Computed values

We ran DFT (PBE) on a (001) film of NiCu (approximately 8 Å thick, {311} in cubic notation) and found that its work function is 4.64 eV. We ran DFT-LDA on a sheet of Ta2PdS6 in C2/m, No. 12 (2L) and found that its work function is 5.82 eV. When the HfTiC(0 1 0) surface in Cmmm, No. 65 (t_film = 3.8 Å) is calculated with r2SCAN meta-GGA, the work function is 3.81 eV. When the PtNiGe2(0 1 0) surface in Pmc21, No. 26 (t_film = 5.9 Å) is calculated with DFT-LDA, the work function is 4.99 eV. When the TaNb2Ru9(0001) surface in P-3m1, No. 164 (t_film = 6.7 Å) is calculated with DFT (PBEsol), the work function is 4.82 eV. We ran DFT (PBE) on the InGaSb2(0 1 0) surface in Cm, No. 8 (t_film = 5.8 Å) and found that its work function is 4.36 eV. When a neutral Te-on-Mo antisite (next to 2 Mo, 1 Se and 5 Te) in a sheet of Mo4SSeTe6 (24-atom cell) is calculated with DFT (PBE) (remark: doubtful), the work function is 4.63 eV. When the VWSi4(0 1 0) surface in Cmmm, No. 65 (t_film = 11.7 Å) is calculated with DFT-LDA, the work function is 4.49 eV. When a (001) film of HfC (with a thickness of about 12 Å) is calculated with DFT-LDA, the work function is 4.49 eV. We ran rev-vdW-DF2 on the ZrTi2N3(10-10) surface in P-3m1, No. 164 (t_film = 8.0 Å) and found that its work function is 4.23 eV. We ran DFT (PBE) on a sheet of 6R-TaS2 (1-layer slab) and found that its work function is 5.90 eV. Experiment gives TaS2 (P63/mmc) a work function of 5.6 eV. When the W2MoGeSi5(0 1 0) surface in Cm, No. 8 (t_film = 9.1 Å) is calculated with DFT (PBE), the work function is 4.48 eV. We ran PBE+D3(BJ) on a sheet of VTeSe in P3m1 (1 layer) (remark: doubtful) and found that its work function is 4.94 eV. When the (11-20) surface of Y2Pt2BiSb in R3m (7.1 Å film) is calculated with DFT (PBE) (remark: doubtful), the work function is 3.71 eV. When the LuScP2(1 1 0) surface in P4/mmm, No. 123 (t_film = 10.9 Å) is calculated with LAK, the work function is 4.31 eV. We ran r2SCAN meta-GGA on the (11-20) surface of HfWN2 in P-6m2 (8.8 Å film) and found that its work function is 4.34 eV. We ran DFT (PBEsol) on the fcc Pd(1 1 1) surface (t_film = 4.5 Å) and found that its work function is 5.38 eV. Experiment gives the (111) surface of Pd (Fm-3m) a work function of 5.68 eV (single crystal, (111) face, photoelectron threshold yield in ultrahigh vacuum). We ran DFT-LDA on a sheet of TiSSe in P3m1, No. 156 (1-layer slab) (remark: doubtful) and found that its work function is 5.60 eV. When the NiAs-type NiTe(10-10) surface in P63/mmc, No. 194 (t_film = 3.4 Å) is calculated with WC, the work function is 4.31 eV. When a sheet of HfSTe in P3m1, No. 156 (3L) is calculated with DFT-LDA, the work function is 4.94 eV. We ran PBEsol+D3(BJ) on the AuCu(11-20) surface in P-6m2, No. 187 (t_film = 4.3 Å) and found that its work function is 4.66 eV. We ran DFT (PBE) on the (100) surface of BaCuNiAs2 in I-4m2 (4.2 Å film) and found that its work function is 4.41 eV. We ran DFT (PBEsol) on the (010) surface of Ca6AuMg in C2/m (8.7 Å film) and found that its work function is 2.84 eV. We ran DFT-LDA on the (10-10) surface of NaHg2 in P6/mmm (17.9 Å film) and found that its work function is 4.17 eV.